1. Ga2S2Te (I41md), In substituting for Ga, 1 in 12: hybrid DFT (HSE06) calculated widest gap near the Fermi level 2.982 eV, calculated gap between filled and empty levels 2.982 eV
2. CdC2O4 (P21/c), Ge substituting for C, 1 in 8: r²SCAN+D3(BJ) calculated widest gap near the Fermi level 3.338 eV, calculated gap between filled and empty levels 3.338 eV
3. GeO2 (Ama2), Bi substituting for Ge, 1 in 12: DFT-PBEsol calculated widest gap near the Fermi level 1.984 eV, calculated gap between filled and empty levels 0.274 eV; vs measured: undoped GeO2 (rutile, P42/mnm): band gap = 4.68 eV (10 K, optical absorption)
4. Hf3N2O3 (#8), substitutional Se impurity at the N site (Se_N) (site 1 of 4), 1 of 8 replaced: DSH (remark: doubtful) calculated widest gap near the Fermi level 1.756 eV
5. Bi6WO12 (R-3), H substituting for O (next to 1 W), 1 in 24: DFT (r2SCAN) calculated widest gap near the Fermi level 2.908 eV, calculated gap between filled and empty levels 0.000 eV
6. InGa5P3As3 (Pmm2), Ge substituting for As (site 1 of 2), 1 in 6: DFT (r2SCAN) calculated widest gap near the Fermi level 0.885 eV, calculated gap between filled and empty levels 0.000 eV
7. Al7InP5As3 (#8): optPBE-vdW calculated widest gap near the Fermi level 1.480 eV, calculated gap between filled and empty levels 1.480 eV
8. CdI2-type HfS2, substitutional Rh impurity at the Hf site (Rh_Hf), 1 of 9 replaced: HSE06+D3(BJ) calculated widest gap near the Fermi level 1.500 eV, calculated gap between filled and empty levels 0.000 eV; vs measured: undoped HfS2 (P-3m1): band gap = 1.96 eV (indirect)
9. CaCsP (#129): r²SCAN0 calculated widest gap near the Fermi level 3.194 eV, calculated gap between filled and empty levels 3.194 eV
10. Zn7BeTe8 (#38): DD-r²SCANH calculated widest gap near the Fermi level 2.717 eV, calculated gap between filled and empty levels 2.717 eV
11. BaRb2O2 (#12): hybrid DFT (HSE06) calculated widest gap near the Fermi level 0.806 eV, calculated gap between filled and empty levels 0.806 eV
12. W2SSe3 (#44), substitutional I impurity at the Se site (I_Se) (site 2 of 3), 8.33% I substitution: r²SCAN+D3(BJ) calculated widest gap near the Fermi level 0.738 eV, calculated gap between filled and empty levels 0.000 eV